Computed values

According to r2SCAN+rVV10, a Ta-for-Pt substitution in 1T-platinum(IV) selenide in P-3m1, No. 164 (sublattice concentration 1/18) has an a-axis lattice constant of 3.704 Å, a cell length c of 5.432 Å, a doped-site bond distance d<sub>avg</sub>, averaged over the 6 nearest neighbours of 2.608 Å and a volumetric strain based on volume per atom of 2.082 %.

According to DFT-r2SCAN, Hg substituting for Zn in Cu6Zn in R-3 (1 in 4) has an a-axis lattice constant of 6.807 Å, a cell length c of 6.274 Å, a doped-site bond distance d<sub>avg</sub>, averaged over the 12 nearest neighbours of 2.638 Å and a volumetric strain based on volume per atom of 2.389 %.

According to DFT-r2SCAN, a Bi-for-Sn substitution (site 3 of 4) in Sn<sub>4</sub>Ge<sub>11</sub>Si in P3m1, No. 156 (sublattice concentration 1/12) has an a-axis lattice constant of 4.159 Å, a cell length c of 27.59 Å, a doped-site bond distance d<sub>avg</sub>, averaged over the 4 nearest neighbours of 2.739 Å and a volumetric strain based on volume per atom of 0.896 %.

At the DFT-r2SCAN level, Nb<sub>10</sub>Si<sub>7</sub> in P-31m, No. 162 shows an a-axis lattice constant of 7.682 Å and a cell length c of 5.315 Å.

According to r2SCAN+D3(BJ), Ta substituting for Nb in NbTe5 in Cmcm (1 in 6) has an a-axis lattice constant of 3.808 Å, a b lattice parameter of 14.46 Å, a cell length c of 13.89 Å, a doped-site bond distance d<sub>avg</sub>, averaged over the 8 nearest neighbours of 2.874 Å and a volumetric strain based on volume per atom of 0.292 %.

According to DFT-r2SCAN, a Te-for-P substitution (site 6 of 6) in Ga<sub>4</sub>NP<sub>3</sub> in Cm, No. 8 (sublattice concentration 1/12) has an a-axis lattice constant of 12.32 Å, a b lattice parameter of 3.754 Å, a cell length c of 12.82 Å, a doped-site bond distance d<sub>avg</sub>, averaged over the 4 nearest neighbours of 2.631 Å and a volumetric strain based on volume per atom of 2.974 %.

According to DFT-r2SCAN, a Sn-for-Si substitution (site 3 of 3) in Ge<sub>3</sub>Si<sub>3</sub>C<sub>4</sub> in C2, No. 5 (sublattice concentration 1/15) has an a-axis lattice constant of 4.636 Å, a b lattice parameter of 24.19 Å, a cell length c of 3.279 Å, a doped-site bond distance d<sub>avg</sub>, averaged over the 2 nearest neighbours of 2.194 Å and a volumetric strain based on volume per atom of 1.066 %.

According to DFT-r2SCAN, a vanadium-for-Mn substitution in TiNbMnRu in P4mm, No. 99 (sublattice concentration 1/8) has an a-axis lattice constant of 3.066 Å, a cell length c of 6.144 Å, a doped-site bond distance d<sub>avg</sub>, averaged over the 8 nearest neighbours of 2.640 Å and a volumetric strain based on volume per atom of 0.554 %.

At the DFT-PBEsol level, huntite-type TbAl<sub>3</sub>B<sub>4</sub>O<sub>12</sub> shows an a-axis lattice constant of 9.316 Å and a cell length c of 7.221 Å. As measured, it has a = 9.299, c = 7.259 Å (100 K, diffraction).

According to DFT-r2SCAN, magnesium manganese(III) oxide (MgMn<sub>2</sub>O<sub>4</sub>) in Fddd, No. 70 has an a-axis lattice constant of 8.028 Å, a b lattice parameter of 8.103 Å and a cell length c of 9.343 Å.

At the DFT-r2SCAN level, TiVFeCo in F-43m (remark: doubtful) shows an a-axis lattice constant of 5.867 Å.

At the DFT-r2SCAN level, Zr substituting for Ta (site 1 of 2) in Ta4SnC2As in P-6m2 (1 in 16) shows an a-axis lattice constant of 3.306 Å, a cell length c of 12.73 Å, a doped-site bond distance d<sub>avg</sub>, averaged over the 3 nearest neighbours of 2.302 Å and a volumetric strain based on volume per atom of 0.805 %.

At the DFT-r2SCAN level, an As-for-vanadium substitution in MgVO<sub>3</sub> in Cmcm, No. 63 (sublattice concentration 1/6) shows an a-axis lattice constant of 5.258 Å, a b lattice parameter of 10.08 Å, a cell length c of 5.292 Å, a mean dopant–nearest-neighbour distance of 1.671 Å and a volumetric strain based on volume per atom of 1.123 %.

At the DFT-r2SCAN level, a S-for-As substitution in Fr<sub>3</sub>Cu<sub>3</sub>As<sub>2</sub> in R-3m, No. 166 (sublattice concentration 1/8) shows an a-axis lattice constant of 6.429 Å, a cell length c of 21.33 Å, a doped-site bond distance d<sub>avg</sub>, averaged over the 3 nearest neighbours of 2.207 Å and a volumetric strain based on volume per atom of -1.072 %.

At the DFT-r2SCAN level, a Hf-for-Ca substitution in CaY<sub>3</sub> in P6<sub>3</sub>/mmc, No. 194 (sublattice concentration 1/6) shows an a-axis lattice constant of 7.357 Å, a cell length c of 5.796 Å, a doped-site bond distance d<sub>avg</sub>, averaged over the 12 nearest neighbours of 3.513 Å and a volumetric strain based on volume per atom of -2.757 %.

At the DFT-r2SCAN level, Co substituting for Mo in A15 Mo3Ge in Pm-3n (1 in 24) shows an a-axis lattice constant of 4.923 Å, a doped-site bond distance d<sub>avg</sub>, averaged over the 14 nearest neighbours of 2.843 Å and a volumetric strain based on volume per atom of -0.666 %.